Computed values

When Bi2Si3O9 (P6_3/m) is calculated with rev-vdW-DF2, the electron effective mass is 0.86 mₑ. We ran DFT (PBEsol) on ordered Co3Al0.5Ga0.5 (P4/mmm) and found that its DOS within ~0.2 eV of E_F is 1.454 states/eV per atom, its spin polarization around the Fermi energy is -72.65 % and its largest on-site spin moment is 1.558 μ_B. We ran r2SCAN meta-GGA on Ti6RuTeSe (P-6) and found that its DOS within ~0.2 eV of E_F is 0.942 states/eV per atom. When Y3Ni2MnAl3 (P-62m) is calculated with DFT (PBEsol), the average volume per atom is 18.0 Å³/atom. We ran vdW-DF-cx on MgLaPd2 (R-3m) (remark: doubtful: it includes the strain energy of another functional's geometry) and found that its E_f is -0.71 eV/atom. We ran DFT-LDA on Pb2HgS2I2 (C2/m) and found that its B_0 is 33 GPa. We ran r2SCAN meta-GGA on Sr2CuSb (Fm-3m) (with the lattice vectors of Sr2AuSb) (remark: doubtful) and found that its B_0 is 23 GPa. We ran DFT (PBEsol) on CsCdBiBr6 (P312) (remark: doubtful) and found that its electron effective mass is 0.90 mₑ. We ran r2SCAN meta-GGA on PdNi2Au2In (P3m1) (remark: doubtful: this method may have relaxed the cell to another structure than the given one) and found that its average volume per atom is 15.2 Å³/atom. When PtPdV6Si4 (Pm) (-3% uniaxial strain along [010], other dimensions held) is calculated with HSE12s, the DOS within ~0.4 eV of E_F is 0.428 states/eV per atom. When Sc5OsPd4 (P4/mmm) is calculated with DFT (PBEsol), the B_0 is 134 GPa. When Nb2V3Pt (Cmmm) is calculated with DFT (PBEsol), the average volume per atom is 14.8 Å³/atom. When Ni5Pd (P4/mmm) is calculated with PET-OMat-S (machine-learned potential), the B_0 is 195 GPa. When La2Ir3RhGe4 (P-4m2) (at 20 GPa) is calculated with r2SCAN+rVV10, the computed E_g is 0.00 eV. We ran r2SCAN meta-GGA on NbMnIn (P63/mmc) and found that its DOS within ~0.2 eV of E_F is 0.551 states/eV per atom, its VRH shear modulus G is 57.23 GPa, its Hill Young's modulus E_H is 146.6 GPa, its elastic modulus C11 is 204.9 GPa, its elastic modulus C12 is 99.56 GPa and its elastic modulus C13 is 45.28 GPa. When Fe3Ge (Pm-3m) (+2% uniaxial strain along [001]) is calculated with DFT-LDA, the average volume per atom is 11.1 Å³/atom. When unstrained Fe3Ge (P63/mmc) is measured, the volume is 12.21 Å³/atom (diffraction). When fergusonite-type europium orthotantalate is calculated with r2SCAN meta-GGA (remark: doubtful: it includes the strain energy of another functional's geometry), the E_f is -3.30 eV/atom. When Hf2Co3Ni4 (C2/m) (-2.4% (010) biaxial strain) is calculated with r2SCAN meta-GGA, the distance from Ni to its farthest first-shell neighbor is 2.802 Å and the strain perpendicular to the (010) plane is 2.216 %. When C5H4N2O3S2 (P-1) (-2.4% (001) biaxial strain) is calculated with HSE06+D3(BJ), the computed E_g is 3.03 eV. When MgCrF5 (C2/c) is calculated with vdW-DF-C09, the net spin moment is 0.43 Bohr magnetons per atom. We ran PET-OMat-S (machine-learned potential) on n = 2 Ruddlesden–Popper Ba3Hf2S7 and found that its lowest optical phonon frequency at Γ (imaginary shown as negative) is 30.63 cm-1. When a two-dimensional crystal of GeScGaTe4 is calculated with DFT (PBEsol), the E_f is -0.47 eV/atom. When Pt2Ge3Se5 (R-3m) (under 6 GPa) is calculated with HSE06 hybrid DFT, the average volume per atom is 18.5 Å³/atom. When B2 CoGa (under 5 GPa) is calculated with r2SCAN meta-GGA, the DOS within ~0.2 eV of E_F is 0.595 states/eV per atom and the mean Fermi velocity ⟨v_F⟩ is 2.717 10⁵ m/s.